formula & symmetry & system & measured & theory & calculated smallest direct gap [eV] \\
\hline
Pb$_3$CdSe$_3$Te & R3m, No. 160 & - & - & r2SCAN+SOC & 1.461 \\
ordered Mg$_{0.875}$Hg$_{0.125}$O & Pmmm, No. 47 & - & - & PBEsol+D3 & 2.338 \\
InKCl$_3$ & R3, No. 146 & under biaxial strain of -0.5% in the (0001) plane & - & DFT-r2SCAN & 2.800 \\
CaMg3H4As4 & P2 & - & - & r2SCANh & 1.938 \\
YN & P63/mmc & +4.5% shear strain between [1-100] and [11-20] & unstrained YN (Fm-3m): smallest direct gap = 1.45 eV (powder, optical absorption edge) & evGW0@r2SCAN & 1.994 \\
ordered Ba$_{1.5}$Sr$_{0.5}$Ag$_2$S$_3$ & Cm, No. 8 & constrained to the Ba$_3$SrAg$_4$Se$_6$ lattice & - & DFT-HSE06 & 2.161 \\
Cs$_2$K$_2$TiTe$_4$ & #21 & - & - & DFT-r2SCAN & 1.904 \\
KBiSe2 & R3m & at 4.5 GPa & KBiSe2 (alloy, Fm-3m) at ambient pressure: band gap = 0.84 eV (diffuse reflectance) & DD-RSH-CAM & 2.125 \\